First-principles data

Crystal, Symmetry, Case, Functional, Remark, Result, measured
SbAlSe₃, "R3m, No. 160", -, LDA, -, calculated minimum vertical band gap 0.675 eV, -
TiOs₂Sn, "Fm-3m, No. 225", lattice fixed to that of TiOs₂Ge, HSE06, doubtful, calculated minimum vertical band gap 1.471 eV, -
HgCd₃S₂Se₂, "Pmm2, No. 25", lattice fixed to that of HgMg₃S₂Se₂, GW (G₀W₀@r2SCAN), -, calculated minimum vertical band gap 1.274 eV, -
Li₃BrICl, "Cc, No. 9", -, r2SCANh, -, calculated minimum vertical band gap 5.652 eV, -
Ge2ZnS2Te, P3m1, on the lattice of Ge2SnS2Te, HSEsol+SOC, -, calculated minimum vertical band gap 0.637 eV, -
InAl₅P₆, "R3, No. 146", -, v2-sregTM, -, calculated minimum vertical band gap 2.418 eV, -
MgPbC4N4S4, I-4, -, r2SCAN0, -, calculated minimum vertical band gap 3.991 eV, -
zinc telluride (ZnTe), -, "+1.5% shear, axes [001] and [110]", HSE06, -, calculated minimum vertical band gap 2.183 eV, unstrained ZnTe (F-43m): band gap 2.26 eV
rhombohedral tin telluride, -, -, HSE06, -, calculated minimum vertical band gap 0.514 eV, "SnTe (NaCl type, Fm-3m): band gap 0.3 eV"
MgHg₄Se₄Te, "I-4m2, No. 119", +3.6% biaxial (001) strain at constant perpendicular cell length, HISS+SOC, -, calculated minimum vertical band gap 0.278 eV; strain energy 25.14 meV atom⁻¹; avg. in-plane stress (+ = tension) 3.554 GPa, -
ordered Ga₀.₃₇₅Al₀.₆₂₅As, "R3m, No. 160", lattice fixed to that of Ga₃Al₅P₈, r2SCAN0+SOC, -, calculated minimum vertical band gap 3.355 eV, -
Sc3InN4, Cmmm, -, r2SCAN, -, calculated minimum vertical band gap 1.168 eV, -